Computed values

When B19 WIr (space group Pmma) is calculated with r2SCAN, the V/N is 14.9 A^3/atom. When WIr (Pmma) is measured, the volume is 14.78 Å³/atom (diffraction).

We ran r2SCAN on ScMgNi (space group Cmcm) and found that its V/N is 18.6 A^3/atom.

When La6NbO12 (space group R-3) is calculated with r2SCAN+rVV10, the V/N is 15.9 A^3/atom.

When Ca2PN3 (space group Cmce) is calculated with r2SCAN, the V/N is 12.5 A^3/atom.

When CuCdGaS3 (space group C2221) is calculated with r2SCAN+rVV10, the V/N is 20.4 A^3/atom.

When brownmillerite barium indium oxide is calculated with r2SCAN, the V/N is 17.0 A^3/atom. When Ba2In2O5 (Ima2) is measured, the volume is 16.97 Å³/atom (diffraction).

We ran HSE06 on Li2Cr3TiO8 (space group C2/m) and found that its V/N is 10.1 A^3/atom.

We ran r2SCAN on Gd8TaNb7O32 (space group C2) and found that its V/N is 12.7 A^3/atom.

When Ti5N4 (space group C2/m) is calculated with r2SCAN, the V/N is 10.5 A^3/atom.

We ran r2SCAN on LiTa3O8 (space group C2/c) and found that its V/N is 11.5 A^3/atom. In experiments on it, the volume is 11.41 Å³/atom (diffraction).

When YZr5N6 (space group C2/m) is calculated with PBEsol, the V/N is 12.1 A^3/atom.

When CaMgGe (space group Pnma) is calculated with r2SCAN, the V/N is 23.0 A^3/atom.

When Ca2Pt8Si (space group Amm2) is calculated with r2SCAN, the V/N is 18.1 A^3/atom.

When Cu2HgSiTe3S (space group Cm) is calculated with r2SCAN+rVV10, the V/N is 25.3 A^3/atom.

We ran r2SCAN on Sc3InS6 (space group C2/c) and found that its V/N is 21.8 A^3/atom.

We ran r2SCAN on nickel digermanide (space group Fm-3m) and found that its V/N is 15.3 A^3/atom.